DFT results

At the PBEsol level, TiGa2F8 in C2/m shows a cell volume per atom of 13.5 Å³/atom.
At the PBEsol level, CoNi4Cu3 in P2/m (+2% biaxial strain in the (001) plane) shows a net magnetization of 0.42 μB per atom.
According to PBEsol, ordered Al0.5Ga0.5Sb0.75As0.25 in P3m1 has an incompressibility of 56 GPa.
At the AM05 level, Ru3CoPtNi in P4mm shows a density of states N(E) averaged over approximately EF ± 0.2 eV of 1.354 states/eV per atom, an electron spin polarization in an energy window around EF of -2.84 % and a highest spin moment of any atom of 0.883 Bohr magnetons.
According to PBEsol, ordered Hf0.5Ti0.5Ir2Zn in I-4m2 has a calculated bandgap of 0.00 eV.
According to GLLB-SC, CH6BF4N3 in R3m (under 2 GPa) has an electron effective mass m* of 2.69 mₑ.
At the PET-OMat-S (machine-learned potential) level, Ti2SiPTe2 in P-4m2 (remark: doubtful: it includes the strain energy of another functional's geometry) shows an E_f of -0.71 eV/atom.
According to PBEsol, HfPdNiAl in P-6m2 has a density of states N(E) averaged over approximately EF ± 0.2 eV of 0.599 states/eV per atom.
According to PBEsol, Mn2Rh3Sb in P-3m1 has a cell volume per atom of 14.6 Å³/atom.
At the LDA level, TaVPd in P4mm (under 1.5 GPa) shows a density of states N(E) averaged over approximately EF ± 0.2 eV of 0.906 states/eV per atom.
At the r²SCAN+D4 level, C5H12N2S in P21/c (at 1 GPa) shows a cell volume per atom of 8.2 Å³/atom. Measurements on C5H12N2S (P21/c) at ambient pressure find a volume of 9.82 Å³/atom (293 K, diffraction).
According to r²SCAN+rVV10, HfSnPtSe6 in R3 has a harmonic average of the effective mass of holes over crystal directions of 0.497 mₑ.
According to PBEsol, Fe5BGe2 in I4/mcm (+3% biaxial strain parallel to (100)) has a cell volume per atom of 11.3 Å³/atom.
According to TM, UBC in Cmcm has a cell volume per atom of 11.5 Å³/atom.
According to HISS, Pd6Cd in R-3 (at the lattice parameters of Pd6In) has a density of states N(E) averaged over approximately EF ± 0.2 eV of 0.700 states/eV per atom.
According to PBEsol, Ge4SiC3 in R3m has a density of states N(E) averaged over approximately EF ± 0.2 eV of 0.287 states/eV per atom.
According to optB88-vdW, HfTe2 (hafnium ditelluride) in P63mc has a density of states N(E) averaged over approximately EF ± 0.2 eV of 0.266 states/eV per atom.
At the PET-OMat-S (machine-learned potential) level, Pd3Cu2In2 in C2/m shows an E_f of -0.32 eV/atom.
At the r²SCAN level, D022 VPd3 in I4/mmm (remark: not the ground state) shows a density of states N(E) averaged over approximately EF ± 0.2 eV of 0.817 states/eV per atom, an average vF of 3.296 10⁵ m/s, an electron spin polarization in an energy window around EF of 43.91 % and a highest spin moment of any atom of 1.407 Bohr magnetons.
According to r²SCAN+D3(BJ), ZnAs2F12 in P-1 has an electron effective mass m* of 0.75 mₑ.
According to PBEsol+DMFT, Pt3PdS8 in R-3m has a largest local d moment surviving at long times in the paramagnet of 0.000 Bohr magnetons and a largest unscreened (instantaneous) d-shell local moment of 1.006 Bohr magnetons.
At the LDA level, ScInO3 in Pmn21 (remark: doubtful: it includes the strain energy of another functional's geometry) shows an E_f of -2.69 eV/atom.
At the r²SCAN+D3(BJ) level, S (sulfur) in P21/c (under 8 GPa) shows a unit cell dimension a of 9.010 angstrom, a b-axis lattice constant of 7.291 angstrom, a c-axis length of 8.190 angstrom, a crystal density of 2.867 g/cc, an average nearest-neighbor distance ⟨dNN⟩ of 1.998 angstrom and a minimum first-shell distance around S of 1.972 angstrom. Measurements on S (P21/c) find a = 9.68, b = 7.641, c = 9.409 Å (163 K, X-ray structure analysis, on the paper's own axes). Measurements on S (monoclinic, P21/c) at ambient pressure find a density of 2 g/cm³ (298 K).
According to rev-vdW-DF2, In3GaN3Sb in P3m1 (uniaxial strain ε = +0.5% along [0001]) has a density of states N(E) averaged over approximately EF ± 0.2 eV of 0.229 states/eV per atom, a strain-induced change in total energy of 0.033 meV atom⁻¹ and a tension-positive uniaxial stress of 0.267 GPa.